DFT results

ordered Mg0.25Zn0.75O (space group #156), N dopant on an O site (N_O) (site 1 of 4), 1 in 16
functional: LDA
remark: doubtful: it includes the strain energy of another functional's geometry
substitutional energy: 4.63 eV

YSbI6 (space group R3), sheet, 2 layers
functional: HSE06@PBE
E_vac − E_VBM: 6.61 eV

fcc Pd, Zn substitutional (Zn_Pd), 1 in 27
functional: r2SCAN
substitutional energy: -1.69 eV

CoAuSi2 (space group Pmn21)
functional: r2SCAN+rVV10
DOS within ~0.2 eV of E_F: 0.317 states/eV per atom

AlInB4N3P3 (space group Cm)
functional: r2SCAN
remark: doubtful: it includes the strain energy of another functional's geometry
E_f: -0.28 eV atom⁻¹

Hf3NbC4 (space group R-3m), neutral Hf vacancy (site 2 of 2), 32-atom cell
functional: r2SCAN+rVV10
DOS within ~0.4 eV of E_F: 0.270 states/eV per atom

Ir4ZnAlB4(110) (space group #12), 5.7 Å film
functional: PBE
DOS within ~0.2 eV of E_F: 0.571 states/eV per atom

InCu3O2(0001) (space group #166), 13.1 Å film
functional: PBEsol
remark: doubtful: it includes the strain energy of another functional's geometry
specific surface energy: 0.13 J m-2

hcp Li (space group #194)
functional: PBEsol
atomic volume: 20.1 Å³/atom
experimental value: volume 21.34 Å³/atom (78 K, diffraction)

Sn3Si7C2 (space group Cm)
functional: PET-OMat-S (machine-learned potential)
elastic Debye temperature θ_D: 301.1 K

Ta3AlC2 MAX phase, B dopant on a C site (B_C), 1 in 16
functional: MACE-MPA-0 (machine-learned potential)
substitutional energy: 0.24 eV

IrNiCuAl3(110) (space group #99), 6.3 Å film
functional: MACE-MPA-0 (machine-learned potential)
specific surface energy: 1.41 J m-2

antifluorite K2Se (space group Fm-3m), (111) surface, 12.9 Å film
functional: LDA
electron affinity χ: 1.57 eV

AuTl2 (space group I4/mcm), (101) surface, 6.7 Å film
functional: PBE
remark: doubtful: it includes the strain energy of another functional's geometry
specific surface energy: 0.42 J m-2

MnPdTe2 (space group P-3m1)
functional: PBEsol
total magnetic moment per atom: 0.87 Bohr magnetons per atom

ordered Ge0.5Sn0.5C (space group #160)
functional: WC
remark: doubtful: it includes the strain energy of another functional's geometry
E_f: 0.73 eV atom⁻¹

GeBi2Sb2Te7 (space group P-3m1), neutral Te-on-Bi antisite, 36-atom cell
functional: rev-vdW-DF2
mean outward displacement of first-shell atoms from the defect site: -0.022 Å
max. displacement of host atoms: 0.088 Å

Mn3SnN (space group #166)
functional: r2SCAN
DOS within ~0.4 eV of E_F: 0.424 states/eV per atom
largest atomic spin magnetic moment: 3.166 μ_B
experimental value: Mn3SnN (Pm-3m): ordered moment 2.5 μB (powder, for Mn, 250 K, neutron diffraction)

Bi2S2Se (space group #10)
functional: PBE+D3(BJ)
atomic volume: 26.3 Å³/atom

ordered NbSe1.75Te0.25 (space group #156), Sb dopant on a Nb site (Sb_Nb) (site 4 of 4), 1 in 12
functional: PBE+D3(BJ)
DOS within ~0.4 eV of E_F: 0.685 states/eV per atom

CaCl2(111) (space group #225), 15.3 Å film
functional: r2SCAN
specific surface energy: 0.21 J m-2

sphalerite (ZnS)
functional: PBEsol+D3(BJ)
Voigt–Reuss–Hill shear modulus: 25.09 GPa
VRH Young's modulus: 68.65 GPa
C11: 105.4 GPa
C12: 77.17 GPa
C44: 36.91 GPa
ν_H: 0.368
experimental value: shear modulus 32.3 GPa (sphalerite, isotropic polycrystal average), Young's modulus 74.5 GPa (Cleartran grade), C11 104 GPa (cubic, single crystal), C12 62.7 GPa (zinc blende), C44 43.6 GPa (sphalerite, single crystal, 298 K), Poisson's ratio 0.32 (polycrystal, 298 K, multispectral grade, vapor deposited)

InGaS2 (space group R3m)
functional: PET-OMAD-S+D3(BJ) (machine-learned potential)
Voigt–Reuss–Hill shear modulus: 22.00 GPa
VRH Young's modulus: 55.63 GPa
C11: 93.47 GPa
C12: 33.16 GPa
C13: 17.75 GPa
C33: 51.22 GPa

GaNbO4(110) (space group #12), 3.6 Å film
functional: PBE
E_vac − E_VBM: 7.59 eV